Calculations on As2B3Ga5N6 (P3m1) with DFT-HSE06 yield a DOS near EF (about ±0.4 eV) of 0.057 states/eV per atom.
Calculations on I5K4Li (R-3m) with r2SCAN+SOC yield a calculated direct band gap of 4.197 eV.
With DFT-PBEsol, we obtain for AgAlS2 (P3m1) (biaxially strained by +0.75% in the (11-20) plane) an out-of-plane strain ε⊥ for the (11-20) orientation of -0.585 %.
With PET-MAD-S 1.6 (machine-learned potential), we obtain for YZrCd2 (P4/mmm) a highest zone-center phonon frequency of the computed cell of 166.6 cm⁻¹.
Calculations on Al3NiRu2 (P4/mmm) with DFT-PBEsol yield a DOS near EF (about ±0.4 eV) of 0.587 states/eV per atom.
With DFT-r2SCAN, we obtain for N2VY (P63/mmc) an atomic volume of 11.1 Å3/atom.
With DFT-r2SCAN, we obtain for infinite-layer CaCuO2 (biaxially strained by +0.8% in the (110) plane) a calculated bandgap of 0.00 eV. In experiments on unstrained CaCuO2 (P4/mmm), the band gap is 1.5 eV.
With r2SCAN+rVV10, we obtain for B2O6SnTi (R-3) (biaxially strained by -0.8% in the (11-20) plane) an atomic volume of 10.9 Å3/atom.
Calculations on RuPd5 (P-62m) with DFT-PBEsol yield a frequency of the lowest Γ-point optical mode (negative values denote imaginary frequencies) of 98.50 cm⁻¹.
Calculations on Ba2H6Ru (Fm-3m) with DFT-PBEsol yield a C44 of 17.18 GPa, a ν (Hill average) of 0.297, a polycrystalline longitudinal sound velocity of 3.797 km/s, an isotropic aggregate VS of 2.039 km/s and a Debye characteristic temperature from elastic data of 282.3 K.
Calculations on GaOsSr2 (R3m) with DFT-PBEsol yield a bulk elastic modulus of 28 GPa.
With r2SCAN0, we obtain for Zn5Se3STe (Cm) a calculated direct band gap of 2.959 eV.
Calculations on Ba2Bi2O2S3 (C2/m) (biaxially strained by -1.5% in the (100) plane) with DFT-PBEsol yield an atomic volume of 23.5 Å3/atom.
With DFT-HSE06, we obtain for CN2Ni (R-3m) (remark: doubtful: two programs disagree under PBEsol) a calculated bandgap of 3.13 eV.
Calculations on BiIn2O6Sb (R3) with BEEF-vdW yield a harmonic mean of the directional hole effective masses of 2.611 m_0, an arithmetic mean of the Voigt and Reuss shear moduli of 24.67 GPa, an E_Hill of 63.15 GPa, a highest zone-center phonon frequency of the computed cell of 594.0 cm⁻¹, an enthalpy of mixing ΔH_mix from the R3c end members BiInO3 and SbInO3 of 13.23 meV atom⁻¹ and a ν (Hill average) of 0.280.
Calculations on Al4CuRh2 (Cmmm) with DFT-HSE06 (remark: doubtful: it includes the strain energy of another functional's geometry) yield an enthalpy of formation of -0.85 eV atom⁻¹.
Calculations on B3 BeTe with DFT (LDA) yield an arithmetic mean of the Voigt and Reuss shear moduli of 43.53 GPa, an E_Hill of 106.7 GPa, a C11 of 107.2 GPa, a C12 of 43.35 GPa and a C44 of 53.58 GPa. Measurements on BeTe (F-43m) find a C11 of 89 GPa (film, Raman frequencies of folded acoustic phonons).
With PET-OMat-S (machine-learned potential), we obtain for AlAsGaSb (Pmm2) (pressure: 3 GPa) an atomic volume of 25.5 Å3/atom.
With HISS, we obtain for BaLaSi2 (Cmcm) a calculated bandgap of 0.00 eV.
With DFT (LDA), we obtain for GaGeV4 (P4/mmm) (biaxially strained by +2% in the (001) plane) an atomic volume of 13.4 Å3/atom.
With DFT-r2SCAN, we obtain for IrSiS (P21/c) an enthalpy of formation of -0.73 eV atom⁻¹.
With PET-OMat-S (machine-learned potential), we obtain for SrMoF6 (P312) an atomic volume of 17.9 Å3/atom.
With rSCAN, we obtain for Al2GaN4Sc (Cmmm) (-1.2% [100] uniaxial strain) a calculated direct band gap of 2.746 eV.
With PET-OMat-S (machine-learned potential), we obtain for Ga3Ti4W (P4/mmm) a C11 of 134.1 GPa, a C12 of 155.3 GPa, a C13 of 100.7 GPa, a C33 of 170.2 GPa and a C44 of 59.71 GPa.